| Compound | Space group | System | Theory | Result | lab value |
|---|---|---|---|---|---|
| cubic CoSeS | #198 | - | vdW-DF-cx | density of states N(E) averaged over approximately E$_F$ ± 0.4 eV 0.763 states/eV per atom | - |
| monoclinic PdAgF$_4$ | #14 | - | HSE03 | density of states N(E) averaged over approximately E$_F$ ± 0.4 eV 0.187 states/eV per atom | - |
| rhombohedral ZnV$_2$O$_4$ | #160 | neutral Zn vacancy (4-fold site), 28 atoms/cell | r2SCAN50 | theoretical maximum bandgap in the neighbourhood of the Fermi energy 4.858 eV; theoretical energy gap between occupied and unoccupied states 4.858 eV; total magnetization of the cell 14 μB; largest local spin magnetic moment μ$_{spin}$ 1.673 μB | - |
| SrAuBi | P63mc | - | PET-OMat-S (machine-learned potential) | cell volume per atom 30 Å³ per atom | SrAuBi (P63/mmc): volume = 28.80 Å³/atom (diffraction) |
| tetragonal ordered Ge$_{0.5}$Si$_{0.5}$O$_2$(001) | #113 | slab thickness = 5.6 Å | PBE0@PBE | theoretical band-gap energy 5.7 eV | - |
| tetragonal Pd$_5$CdP | #123 | neutral Cd vacancy, 28-atom supercell, referenced to the pure elements | PBEsol | energy of formation 3.0 eV | - |
| hexagonal Y$_3$Ag$_3$Si$_2$Ge(10$\bar{1}$0) | #189 | slab thickness = 6.0 Å | PBEsol | electron work function 3.1 eV | - |
| Li2UN2 | P-3m1 | (11-20) surface, 6.9 Å film | PBEsol+D4 | electron work function 2.4 eV | - |
| cubic Nb$_6$PtAl | #200 | Ge-on-Al substitution, substituted fraction x = 1/4 | r²SCAN | density of states N(E) averaged over approximately E$_F$ ± 0.4 eV 1.122 states/eV per atom | - |
| tetragonal MoGaO$_4$ | #109 | - | PBEsol+DMFT | largest long-lived d-shell local moment in the paramagnetic state 0.869 μB; highest instantaneous on-site magnetic moment of the d electrons 1.654 μB | - |
| orthorhombic Y$_2$S$_2$Se | #71 | - | HISS | theoretical maximum bandgap in the neighbourhood of the Fermi energy 3.273 eV; theoretical energy gap between occupied and unoccupied states 3.273 eV | - |
| orthorhombic Ca$_2$IrRhGe$_4$ | #38 | Zn-on-Ge substitution (next to 1 Ge, 2 Ir and 1 Rh), substituted fraction x = 1/16 | r²SCAN | lattice parameter a 6.835 Å; unit-cell parameter b 4.144 Å; c 10.62 Å; ⟨d⟩ from the doped site to its 4 NNs 2.642 Å; per-atom volume change ΔV/V$_0$ -0.977 % | - |